ZnMgO$_{2}$ (P$\bar{6}$m2, no. 187); MACE-MPA-0 (machine-learned potential); second-order elastic constant C$_{44}$ 82.28 GPa; Poisson's ratio ν$_{H}$ in the Hill approximation 0.348; longitudinal wave velocity of the polycrystalline aggregate 6.818 km s⁻¹; isotropic aggregate V$_{S}$ 3.288 km s⁻¹; θ$_{D}$^el 486.9 K
hexagonal BiK$_{3}$ (P6$_{3}$/mmc, no. 194); MS2 (remark: doubtful: it includes the strain energy of another functional's geometry); enthalpy of formation -0.36 eV per atom; vs lab value: formation enthalpy -226.4 kJ/mol, or -0.5866 eV/atom
Al$_{3}$GaZnMgO$_{8}$ (R3m, no. 160), +0.8% biaxial strain in the (0001) plane; DFT-PBEsol; E$_{strained}$ − E$_{unstrained}$ 1.389 meV per atom; direction-averaged in-plane stress σ$_{ip}$ (positive for tension) 3.146 GPa
Sb$_{4}$S$_{3}$Te$_{3}$ (C2/m, no. 12), -1.2% uniaxial strain along [001]; PBE+D3(BJ); E$_{strained}$ − E$_{unstrained}$ 0.674 meV per atom; uniaxial stress σ (positive in tension) -0.626 GPa
Pb$_{2}$Zn (I4/mcm, no. 140); PET-OMAD-S (machine-learned potential); bulk modulus 48 GPa
AlFe$_{3}$H (Pm$\bar{3}$m, no. 221); DFT (LDA); total magnetic moment per atom 1.12 μB per atom
GaMnNi$_{2}$ (Fm$\bar{3}$m, no. 225); DFT-PBEsol; volume per atom 11.7 A^3/atom
MnSe (R$\bar{3}$m, no. 166), +1% biaxial strain in the (0001) plane; MACE-MPA-0 (machine-learned potential); volume per atom 20.3 A^3/atom; vs lab value: unstrained MnSe (P63mc): volume 24.70 Å³/atom (diffraction)
wurtzite AlSb, +0.5% biaxial strain in the (11-20) plane; DFT-PBE; average electron effective mass 0.15 m_0; vs lab value: unstrained AlSb (F-43m): electron mass 0.3 m_e (mean value)
Al$_{3}$La$_{3}$N$_{2}$O$_{6}$ (Cm, no. 8), +2.4% uniaxial strain along [001]; DFT-PBEsol; average electron effective mass 0.46 m_0
BiSbS3 (Cm); PBE+D3(BJ); directionally averaged hole effective mass (harmonic mean) 0.329 m_0
In2GaAlO6 (P-6m2); DFT-PBEsol; volume per atom 11.2 A^3/atom
tetragonal PbO; r2SCAN+rVV10; crystallographic density D$_{x}$ 9.325 g/cm3; mean NN distance 2.322 Å; lattice constant a 3.991 Å; lattice constant c 4.990 Å; mean distance d$_{avg}$ of the 4 nearest atoms from the Pb site 2.322 Å; vs lab value: density 9350 kg/m³ (red, 298 K), a = 3.974, c = 5.022 Å (litharge)
Zr6BiSb (P-6m2); DFT-PBE; mean density of states in a window of roughly ±0.2 eV centred on E$_{F}$ 1.203 states/eV per atom
Ni$_{4}$SeTe$_{3}$ (P$\bar{6}$m2, no. 187); DFT-PBE; volume per atom 17.8 A^3/atom
Ni4BC (I422); PET-OMat-S (machine-learned potential) (remark: without LO-TO splitting); highest optical phonon frequency at Γ 487 cm⁻¹
Al$_{2}$ScLaO$_{6}$ (P4/mmm, no. 123); DFT (LDA); average electron effective mass 0.72 m_0
SiC3 (P-4m2), +4.5% biaxial strain in the (001) plane, other dimensions held; Tersoff (force field); E$_{strained}$ − E$_{unstrained}$ 214.7 meV per atom; direction-averaged in-plane stress σ$_{ip}$ (positive for tension) 51.33 GPa
hydrophilite (CaCl$_{2}$), +2.4% biaxial strain in the (010) plane; DFT-PBE; volume per atom 29.4 A^3/atom; vs lab value: unstrained CaCl2 (Pnnm): volume 28.09 Å³/atom (diffraction)
Cd$_{4}$Se$_{3}$Te (Cm, no. 8), +1.12% shear strain between [010] and [100]; WC; average electron effective mass 0.05 m_0
Zr$_{2}$SrBaO$_{6}$ (P4/mmm, no. 123), +0.75% biaxial strain in the (001) plane; rigid-ion Morse (force field); volume per atom 14.8 A^3/atom
BiHfBaKO$_{6}$ (F$\bar{4}$3m, no. 216), at 12 GPa; DFT-PBE; lattice constant a 8.215 Å; crystallographic density D$_{x}$ 7.905 g/cm3; mean NN distance 2.215 Å; mean distance d$_{avg}$ of the 6 nearest atoms from the Hf site 2.040 Å
AgGaSeS (I212121), -3% biaxial strain in the (001) plane; DFT-PBEsol; calculated smallest valence-to-conduction band gap at the same k-point 0.587 eV; vs lab value: AgGaSeS (alloy, I-42d): band gap 2.33 eV (nanostructure, UV-vis absorption edge extrapolation)
P$_{2}$Se$_{5}$ (Fdd2, no. 43); LAK (remark: doubtful: it includes the strain energy of another functional's geometry); enthalpy of formation 0.10 eV per atom
Cu$_{3}$Co$_{5}$ (P$\bar{6}$m2, no. 187), +1.2% biaxial strain in the (0001) plane; AM05; total magnetic moment per atom 1.03 μB per atom
LuYSe2F2 (R-3m, rhombohedral), under biaxial strain of -0.8% in the (0001) plane; HSE06@PBE; calculated energy band gap 2.69 eV
Ga2NP (P3m1), -1% biaxial strain in the (0001) plane; DFT-PBEsol; ε$_{zz}$ (z normal to the (0001) plane) 0.463 %
LuNbS6, sheet, +3% uniaxial strain in its plane, at right angles to a shortest lattice vector, other dimensions held; DFT-PBEsol; E$_{strained}$ − E$_{unstrained}$ 4.931 meV per atom; in-plane uniaxial stress (+ tensile, − compressive) 2.450 N/m
Al3SbAs2 (P3m1); PBEsol+D3; average electron effective mass 0.32 m_0
PtZrGe (F$\bar{4}$3m, no. 216); DFT-PBEsol; enthalpy of formation -1.03 eV per atom
AlIn$_{3}$Cu$_{4}$O$_{8}$ (P2/m, no. 10), -0.5% uniaxial strain along [001]; DFT (r2SCAN); E$_{strained}$ − E$_{unstrained}$ 0.263 meV per atom; uniaxial stress σ (positive in tension) -1.244 GPa
cubic HfO$_{2}$; DFT-PBE; Hill-averaged shear modulus G$_{H}$ 121.5 GPa; polycrystalline Young's modulus (Hill) 314.4 GPa; second-order elastic constant C$_{11}$ 585.5 GPa; second-order elastic constant C$_{12}$ 89.35 GPa; second-order elastic constant C$_{44}$ 71.98 GPa; vs lab value: HfO2 (P21/c): shear modulus 109.2 GPa (powder, sonic resonance at room temperature); HfO2 (phase not stated): Young's modulus 220 GPa